Task: estimate the DFT-r2SCAN result for RhCu2Al4 (space group Cmmm) (+2% biaxial strain in the (001) plane).
Answer: longest distance from Cu to its first shell of neighbours 3.106 Å and strain normal to the (001) plane -1.446 %

Task: estimate the DFT-r2SCAN result for WCrN₂ (space group #8) (-2.25% biaxial strain in the (001) plane, other dimensions held).
Answer: net magnetic moment 0.00 μB/atom

Q: What does DFT-r2SCAN give for CaLaGeSn (space group #38)?
A: The density is 5.367 g/cm³, the mean distance to the nearest neighbour is 2.988 Å, the lattice constant a is 4.252 Å, the lattice constant b is 4.721 Å, the lattice constant c is 11.42 Å and the mean distance from the Ge site to its 2 nearest neighbours is 2.812 Å.

Q: What does DFT-HSE06 give for Zn₃Be₂S₅ (space group #160)?
A: The volume is 17.7 Å³/atom.

Q: What does PET-MAD-S 1.6 (machine-learned potential) give for Pd2TeSeS2 (space group P21) (remark: doubtful: it relaxed to a cell whose proportions differ from the given one's by over 8%)?
A: The volume is 24.2 Å³/atom.

Q: What does SG4 give for Ba2TeSe2 (space group I4/mmm)?
A: The formation energy is -1.59 eV/atom.

Q: What does DFT-r2SCAN give for Al₄CuCo₃ (space group #123) (+1.2% uniaxial strain along [100])?
A: The calculated band gap is 0.00 eV.

Experiment gives CoPt (CuAuI type, P4/mmm) an ordered moment of 1.6 μB (for Co, atomically ordered).
Q: What does DFT-r2SCAN give for CoPt (space group P4/nmm)?
A: The elastic constant C12 is 110.1 GPa, the elastic constant C13 is 211.5 GPa, the elastic constant C33 is 311.1 GPa, the elastic constant C44 is 114.3 GPa, the largest spin moment on one atom is 2.120 μB and the orbital moment of the most magnetic element is 0.066 μB.

Experimentally, DyPo (Fm-3m) has a volume of 29.99 Å³/atom (diffraction).
Q: What does DFT-PBEsol give for DyPo (space group R-3m)?
A: The volume is 32.0 Å³/atom.

Task: estimate the PBEsol+SOC result for SnZrNi₂O₆ (space group #146) (spins ferromagnetic).
Answer: net magnetic moment 0.40 μB/atom

Q: What does DFT-HSE06 give for AgCuCo₆ (space group #25) (at 10 GPa) (remark: doubtful: the cells may be in different spin or electronic states, so their differences needn't come from the stated change)?
A: The density of states within about 0.2 eV of the Fermi level is 0.300 states/eV per atom, the spin polarisation near the Fermi level is -25.01 % and the largest spin moment on one atom is 2.067 μB.

Q: What does r2SCAN+rVV10 give for In₃MnSr (space group #221) (+2% uniaxial strain along [001])?
A: The net magnetic moment is 0.00 μB/atom.